Calculated properties

| Formula | Space group | System | Theory | E_vac − E_F [eV] | experiment |
|---|---|---|---|---|---|
| orthorhombic nickel germanide | - | (100)-oriented surface, film 5.3 angstroms in thickness | DFT-PBE | 4.5 | - |
| RhBi | - | (10-10) film, about 7 Å thick, with Sn for the outermost Bi | DFT-PBE | 4.2 | - |
| C11b tungsten disilicide | - | (110)-oriented surface, film 6.9 angstroms in thickness | DFT-PBE | 4.3 | WSi2 (I4/mmm): work function = 4.7 eV (approximate mid-value of reported values) |
| PbSiC2 | R3m | (11-20) surface, 8.5 Å film | DFT-PBE | 4.4 | - |
| LaTe3 (lanthanum tritelluride) | Cmcm | isolated sheet, 2-layer slab | PBE+D3(BJ) | 5.0 | LaTe3 (Cmcm): work function = 4.7 eV (film, 20 nm, (010) face, Kelvin probe force microscopy immediately after exfoliation) |
| 1T-TiSSe | P3m1 | isolated sheet, 3-layer slab | rVV10 | 5.6 | - |
| CoPtGeSi | P21 | (100) surface, 14.3 Å film | DFT (LDA) | 4.9 | - |
| BP (boron phosphide) | - | (110) surface slab, ~11 Å thick, outermost P replaced by Sb | vdW-DF-C09 | 4.1 | - |
| Nb2AsP | Imm2 | (010) surface, 6.9 Å film | DFT-PBE | 4.6 | - |
| Fe3Ni | - | (111) surface slab, thickness ≈ 8 Å | DFT-PBE | 5.0 | - |
| IrRh2Al3 | C2/m | (001)-oriented surface, film 12.6 angstroms in thickness | DFT-PBE | 4.8 | - |
| C (carbon) | - | isolated sheet | DFT-r2SCAN | 4.3 | - |
| AlTaCSi | R3m | (11-20)-oriented surface, film 4.5 angstroms in thickness | DFT-PBEsol | 4.1 | - |
| TaNbC | P3m1 | (11-20)-oriented surface, film 4.7 angstroms in thickness | DFT-PBEsol | 3.6 | - |
| NbWSi4 | Cmmm | (100)-oriented surface, film 9.1 angstroms in thickness | DFT-r2SCAN | 4.1 | - |
| Ba2PtAuAs2 | P-6m2 | (11-20)-oriented surface, film 6.6 angstroms in thickness | DFT-PBEsol | 3.4 | - |